Calculated properties

Crystal, Space group, Case, Method, Remark, Result, observed
BiSbSeTe2, -, "neutral Te-site vacancy (next to 3 Sb) in a sheet, 35-site supercell, all Δμ = 0 relative to the elemental phases", PBE+D3(BJ), doubtful: it includes the strain energy of another functional's geometry, E_form 1.56 eV, -
In3PSb2, "Imm2, orthorhombic", "(010) facet, film thickness 6.7 Å", PET-MAD-S 1.6+D3(BJ) (machine-learned potential), -, specific surface energy 0.62 J/m^2, -
Ge5Si7, "P3m1, trigonal", "neutral Si-site vacancy (site 6 of 7), 36 atoms/cell", DFT-LDA, doubtful, total spin moment per cell 0.223 Bohr magnetons; largest single-site spin moment (m_max) 0.045 Bohr magnetons, -
NaFeAs, "P4/nmm, tetragonal", "(100) facet, film thickness 7.7 Å", r²SCAN, doubtful, vacuum work function 3.12 eV, "NaFeAs (P4/nmm): work function = 2.45 eV (on the (001) face, by laser photoemission, on a cleaved crystal)"
Si3GeSn2, "Imm2, orthorhombic", "(100) facet, slab thickness 8.3 Å, H-passivated", HSE, -, ionization potential 4.84 eV, -
NbMoCN, "P3m1, trigonal", "(11-20) facet, film thickness 8.8 Å", GGA-PBE, -, specific surface energy 2.33 J/m^2, -
InAlO3, "R3c, rhombohedral", -, rev-vdW-DF2, doubtful: it includes the strain energy of another functional's geometry, formation energy -2.46 eV per atom, -
Cu2GaAlS4, "I-4, tetragonal", "neutral antisite Cu on the Ga sublattice, 32 atoms/cell", GGA-PBE, -, mean radial displacement of the defect's first coordination shell (positive outward) -0.025 Å; max. displacement of host atoms 0.091 Å, -
Al7As4Sb3, "R3m, rhombohedral", "neutral As self-interstitial, 42-site supercell, all Δμ = 0 relative to the elemental phases", PBE+D3(BJ), doubtful: it includes the strain energy of another functional's geometry, E_form 2.69 eV, -
Li2H2SeO5, "P2_1, monoclinic", -, GGA-PBEsol, -, formation energy -1.40 eV per atom, "formation enthalpy = -1419 kJ/mol (298.15 K, National Bureau of Standards evaluation of thermochemical measurements)"
ReAg2Cl6, R-3, "neutral Ag vacancy, 36-atom cell", GGA-PBE, not the ground state, total spin moment per cell 11 Bohr magnetons; largest single-site spin moment (m_max) 2.363 Bohr magnetons, -
TiMoCN, P3m1, "W substituting for Mo, 1 in 9", GGA-PBEsol, -, substitution energy 0.12 eV, -
ZrCl3, "P6_3/mcm, hexagonal", "neutral Cl-site vacancy, 24 atoms/cell", r²SCAN+D3(BJ), "doubtful: the cells may differ in a second way, such as a distortion that only some of them made, so their differences needn't come from the stated change", DOS near EF (about ±0.4 eV) 0.394 states/eV per atom, -
HfPtSi, "Pnma, orthorhombic", -, r²SCAN, -, average volume per atom 16.0 A^3/atom, volume = 15.91 Å³/atom (diffraction)
CdS, "P-3m1, trigonal", "substitutional Cl on the S site, 1-in-18 replacement", GGA-PBE, -, theoretical largest energy gap near the Fermi level 0.475 eV; theoretical gap between the highest occupied and lowest unoccupied levels 0.000 eV, undoped CdS (phase not stated): band gap = 2.4 eV (bulk macrocrystals)
Li2HfWO6, "R3, rhombohedral", -, GGA-PBE, -, length of lattice vector a 5.211 Å; c-axis length 13.96 Å, -
SnSiGe2, "P31m, trigonal", -, PET-OMat-S (machine-learned potential), -, mixing enthalpy with respect to P3m1 SnGe3 and P3m1 SnSi3 3.572 meV atom⁻¹, -
Ti2Ag, "I4/mmm, tetragonal", "(110) facet, film thickness 12.1 Å", EAM (force field), -, specific surface energy 1.27 J/m^2, -
ZrTiSi4, Amm2, "Mo substituting for Ti, 1 in 5", r²SCAN, -, length of lattice vector a 3.613 Å; unit-cell edge length b 3.599 Å; c-axis length 14.23 Å; mean dopant-site bond length (CN = 10) 2.676 Å; per-atom volume change ΔV/V0 -0.380 %, -
HfZrSe4, I-4m2, "(100) surface, 10.5 Å film", MACE-MPA-0 (machine-learned potential), -, specific surface energy 0.11 J/m^2, -
HfRu, "R-3m, rhombohedral", -, GGA-PBE, -, average volume per atom 17.1 A^3/atom, HfRu (Pm-3m): volume = 16.77 Å³/atom (diffraction)
Ga4AlAs5, Cm, "Hg substituting for Ga (site 2 of 4), 1 in 12", r²SCAN, doubtful, theoretical largest energy gap near the Fermi level 0.625 eV, "Al0.2Ga0.8As (alloy, F-43m): band gap = 1.76 eV (film, low temperature, -400 mV bias, photocurrent onset)"
D03 Ta3W, Fm-3m, -, PET-MAD-S 1.6 (machine-learned potential), -, average volume per atom 17.4 A^3/atom, -
Sr2SnS4, "Ama2, orthorhombic", "substitutional Ga on the Sn site, 1-in-4 replacement", r²SCAN, -, theoretical largest energy gap near the Fermi level 2.991 eV; theoretical gap between the highest occupied and lowest unoccupied levels 0.000 eV, -
Ta2O5, "Cmmm, orthorhombic", "neutral O-site vacancy (site 1 of 3), 28 atoms/cell", GGA-PBEsol, -, theoretical largest energy gap near the Fermi level 1.573 eV; theoretical gap between the highest occupied and lowest unoccupied levels 0.551 eV, "undoped Ta2O5 (Amm2): band gap = 4.0 eV (powder, diffuse reflectance)"
B2 CoAl, -, "neutral antisite Co on the Al sublattice, 32-site supercell, μ_Co at the Co-rich limit", r²SCAN, -, E_form 0.58 eV, -
ThCr2Si2-type BaRh2As2, I4/mmm, "P substituting for As, 1 in 10", r²SCAN, -, substitution energy -0.40 eV, -
W2MoS4Se2, -, "neutral antisite Se on the W sublattice (next to 4 S and 2 Se) in a sheet, 27 atoms/cell", PW91, doubtful, E_vac − E_CBM 5.15 eV, -
SnSiS2Se2, -, sheet, GGA-PBEsol, doubtful: the cell and its end members may not have kept one structure, mixing enthalpy ΔH_mix with respect to SiSSe and SnSSe in the same 2D structure 44.57 meV atom⁻¹, -
Cr2In, "I4/mmm, tetragonal", "(101) facet, film thickness 8.6 Å", r²SCAN+rVV10, -, vacuum work function 3.75 eV, -
Au5CuSn6, R-3, "neutral Sn vacancy, 24-atom cell, from the pure elements", WC, doubtful: it includes the strain energy of another functional's geometry, E_form 1.84 eV, -
Sc2BiSbSe4Te2, "Cm, monoclinic", "freestanding sheet, layer count 1", DFT-LDA, doubtful, E_vac − E_CBM 3.37 eV, -